trigonal InAuCuBi (P3m1, no. 156), neutral C interstitial, periodic cell with 36 atoms by DFT (PBEsol) => N(E) within ~0.4 eV of E_F 0.369 states/eV per atom
Nb2W2S3Se5 (Pm) by HSE06+D3(BJ) => N(E) within ~0.4 eV of E_F 0.296 states/eV per atom
Au7AgIn2Sn2 (C2/m), Bi substituting for Sn, 1 in 4 by SG4 (remark: doubtful) => N(E) within ~0.4 eV of E_F 0.355 states/eV per atom
tetragonal Y3ZnAl2 (P4/mmm, no. 123), Ga incorporated on the Al sublattice, substitution level 1/8 by HSEsol => N(E) within ~0.4 eV of E_F 0.413 states/eV per atom
SrMg2Ag2Sn2 (R-3m) by HSE06 hybrid DFT => N(E) within ~0.4 eV of E_F 0.208 states/eV per atom
rhombohedral La2Ir3Ga (R-3m, no. 166), neutral La-site vacancy, periodic cell with 24 atoms by r2SCAN meta-GGA => N(E) within ~0.4 eV of E_F 0.525 states/eV per atom
monoclinic Sr2In3 (C2/m, no. 12) by HSE06 hybrid DFT => N(E) within ~0.4 eV of E_F 0.597 states/eV per atom
rhombohedral Hf2Ta2C3 (R3m, no. 160), neutral Ta-on-Hf antisite (3-fold site), periodic cell with 28 atoms by AM05 (remark: doubtful: the average over energy may be far from the value at the Fermi level itself, and can even change the other way) => N(E) within ~0.4 eV of E_F 0.427 states/eV per atom
Au9Ga2Bi (P6/mmm), Cd substituting for Ga, 1 in 6 by r2SCAN meta-GGA => N(E) within ~0.4 eV of E_F 0.289 states/eV per atom
trigonal TaSn2SSe5 (P3m1, no. 156), neutral S-on-Se antisite (site 5 of 5), periodic cell with 36 atoms by TASK => N(E) within ~0.4 eV of E_F 0.228 states/eV per atom
triclinic PtNi2Te3SeS2 (P1, no. 1) by rev-vdW-DF2 => N(E) within ~0.4 eV of E_F 0.467 states/eV per atom, enthalpy of mixing ΔH_mix from the R3 end members PtNi2Te3Se3 and PtNi2Te3S3 2.478 meV/atom
Sr2NiTaO6 (I4/m), neutral Ni vacancy, 40-atom cell by r2SCAN meta-GGA => N(E) within ~0.4 eV of E_F 0.139 states/eV per atom, net magnetic moment of the simulation cell (spin only) 0.000 μB, maximum local spin moment 0.567 μB
Ba2Ta5O9 (P4/mmm) by r2SCAN meta-GGA => N(E) within ~0.4 eV of E_F 0.138 states/eV per atom
Ti3Ta2Ge3 (P63/mcm) by LAK => N(E) within ~0.4 eV of E_F 0.644 states/eV per atom
monoclinic Au5Ag6Ga (C2/m, no. 12), neutral Ag-on-Au antisite (next to 6 Ag, 4 Au and 2 Ga), periodic cell with 36 atoms by r2SCAN meta-GGA => N(E) within ~0.4 eV of E_F 0.273 states/eV per atom
orthorhombic Y7Au2Te2 (Imm2, no. 44), Se incorporated on the Te sublattice (8-fold site), substitution level 1/6 by r2SCAN meta-GGA => N(E) within ~0.4 eV of E_F 0.839 states/eV per atom
L10 CoNi by r2SCAN meta-GGA => N(E) within ~0.4 eV of E_F 0.807 states/eV per atom, spin polarisation near the Fermi level -69.19 %, maximum local spin moment 1.970 μB; vs experiment: CoNi (alloy, Fm-3m): ordered moment 1.8 μB (for Co, neutron diffuse scattering)
trigonal ZrTi4NbN6 (P3m1, no. 156), neutral Ti-site vacancy (site 3 of 4), periodic cell with 48 atoms by mBEEF (remark: doubtful: the cells may differ in a second way, such as a distortion that only some of them made, so their differences needn't come from the stated change) => N(E) within ~0.4 eV of E_F 0.367 states/eV per atom
VMoSiGe3 (Cm) by DFT (PBEsol) => N(E) within ~0.4 eV of E_F 0.353 states/eV per atom, G_Hill 136.7 GPa, VRH Young's modulus 324.5 GPa, highest zone-center phonon frequency of the computed cell 335.6 cm^-1, enthalpy of mixing ΔH_mix from the Cmme end members VMoGe4 and VMoSi4 19.39 meV/atom, Voigt-Reuss-Hill Poisson ratio ν_VRH 0.187
Sr2IrZn (R3m), Zr substituting for Sr (site 1 of 2), 1 in 14 by BLYP => N(E) within ~0.4 eV of E_F 0.583 states/eV per atom
rhombohedral Li2SrAg2P2 (R-3m, no. 166), Si incorporated on the P sublattice, substitution level 1/8 by MS-B86bl => N(E) within ~0.4 eV of E_F 0.127 states/eV per atom
tetragonal SrCuO2, La incorporated on the Sr sublattice, substitution level 1/8 by HISS => N(E) within ~0.4 eV of E_F 0.125 states/eV per atom
orthorhombic ZrTaMo2S8 (Pmm2, no. 25), Bi incorporated on the Mo sublattice (site 1 of 2), substitution level 1/4 by rVV10 => N(E) within ~0.4 eV of E_F 0.520 states/eV per atom
BaPt4Al6 (P-6m2), neutral Pt vacancy (8-fold site), 33-atom cell by r2SCAN meta-GGA => N(E) within ~0.4 eV of E_F 0.347 states/eV per atom